r2SCAN gives rhombohedral SnIn$_2$Cu$_4$ (R-3m) (pressurized to 6 GPa) a near-Fermi-level density of states (DOS, window half-width ≈ 0.2 eV) of 0.318 states/eV per atom. r2SCAN predicts that rhombohedral CuAgF$_6$ (R-3) (remark: doubtful) has a c-axis lattice parameter of 13.57 angstrom. BEEF-vdW gives trigonal Sc$_4$Sb$_2$BiP (P-3m1) a near-Fermi-level density of states (DOS, window half-width ≈ 0.2 eV) of 0.258 states/eV per atom. r2SCAN gives rhombohedral Ag$_3$AsSe$_3$ (R3c) a formation energy of -0.14 eV/atom. When it is measured, the formation enthalpy is -101.8 kJ/mol (powder, 298 K, EMF with solid electrolyte). r2SCAN predicts that rhombohedral IrKSe$_2$ (R-3m) has an atomic volume of 22.9 Å3/atom. PBEsol predicts that hexagonal SnInCu$_6$ (P-6m2) has an optical reflectivity at a wavelength of 589 nm of 62.54 %, a real refractive index (589 nm) of 2.316, a k at 589 nm of 3.706, a real refractive index (193 nm) of 1.149 and a k at 193 nm of 1.973. PBEsol+DMFT gives hexagonal Ga$_2$Ni$_4$TaSc (P-6m2) a theoretical VBM–CBM gap of 0.00 eV. WC gives tetragonal SnZnNa$_2$Se$_4$ (I-42m) (pressurized to 1 GPa) an orientationally averaged effective hole mass (harmonic average) of 0.557 m_e. r2SCAN predicts that cubic SiSn (F-43m) ((111) in-plane biaxial strain of -0.75%) (remark: without LO-TO splitting) has a highest optical phonon frequency at Γ of 354 1/cm. PBEsol gives orthorhombic Zn$_4$SSe$_3$ (Pmm2) a conduction-band effective mass of 0.11 m_e. HSE06 predicts that tetragonal BiGd$_4$SbS$_4$ (P4/mmm) has a magnetization M of 2.81 μ_B/atom. r2SCAN predicts that Rh has a cell length a of 3.805 angstrom, a mass per unit volume of 12.41 g/cm^3, an average nearest-neighbor distance ⟨d$_{NN}$⟩ of 2.690 angstrom and a minimum nearest-neighbour distance for Rh of 2.690 angstrom. In experiments on it, a = 3.796 Å (fcc, 293 K) and the density is 12.41 g/cm³ (at STP). r2SCAN gives Ca2CrSbO6 (C2/m) (remark: doubtful) an orientationally averaged effective hole mass (harmonic average) of 2.307 m_e. r2SCAN+D3(BJ) gives triclinic C$_8$H$_8$O$_2$Te$_2$ (P-1) (pressurized to 3 GPa) an atomic volume of 9.8 Å3/atom. PBEsol gives orthorhombic Y$_2$S$_2$Se (Immm) a B$_0$ of 54 GPa. PBEsol0 gives trigonal KCsTeSe (P3m1) a theoretical VBM–CBM gap of 2.11 eV.